DFT results

Within MACE-MPA-0 (machine-learned potential), HfWN₂ (P3̄m1, No. 164) is found to have a bulk modulus B of 253 GPa.
Within MACE-MPA-0 (machine-learned potential), In₂BP₂As (Imm2, No. 44) is found to have a bulk modulus B of 67 GPa.
Within PBE+U, half-Heusler LuNiBi (F-43m) is found to have a bulk modulus B of 83 GPa.
Experiment gives ZnGa2O4 (Fd-3m) a bulk modulus of 233 GPa (spinel). zinc gallate spinel was studied in r2SCAN meta-GGA, where its bulk modulus B equals 198 GPa.
Experimentally, Au (Fm-3m) has a bulk modulus of 167 GPa. Within DFT (PBE), Au (Fm-3m) is found to have a bulk modulus B of 141 GPa.
Hf₂SeS (Imm2, No. 44) was studied in PET-MAD-S 1.6 (machine-learned potential), where its bulk modulus B equals 135 GPa.
Experimentally, LaSb (Fm-3m) has a bulk modulus of 71.5 GPa (powder, high-pressure X-ray diffraction). rock-salt lanthanum antimonide (Fm3̄m, No. 225) was studied in DFT (PBEsol), where its bulk modulus B equals 58 GPa.
Within SevenNet-l3i5 (machine-learned potential), L12 ScGa3 (Pm-3m) (on the lattice of ScAl3) is found to have a bulk modulus B of 69 GPa.
Within MACE-MPA-0 (machine-learned potential), LiLaSb₂O₇ (I4̄m2, No. 119) is found to have a bulk modulus B of 66 GPa.
Within BLYP, gallium phosphate (I4̄, No. 82) is found to have a bulk modulus B of 27 GPa.
Sc₂CoZn₄Pb₄ (Pmm2, No. 25) was studied in SevenNet-l3i5 (machine-learned potential), where its bulk modulus B equals 59 GPa.
Mg₅Ge₃H (I4/mcm, No. 140) was studied in PET-OMAD-S (machine-learned potential), where its bulk modulus B equals 57 GPa.
Au₃In₂Sn (C2/m, No. 12) was studied in PET-OMAD-S (machine-learned potential), where its bulk modulus B equals 81 GPa.
In experiments on Co (hcp, P63/mmc), the bulk modulus is 191.4 GPa. cobalt (I4/mmm, No. 139) was studied in r2SCAN+rVV10 (remark: doubtful: it relaxed to a cell whose proportions differ from the given one's by over 8%), where its bulk modulus B equals 214 GPa.
TaIrCo2 (P4/mmm) was studied in PET-OMat-S (machine-learned potential), where its bulk modulus B equals 257 GPa.
Within PET-OMAD-S+D3(BJ) (machine-learned potential), omeiite (OsAs₂) (Pnnm, No. 58) is found to have a bulk modulus B of 178 GPa.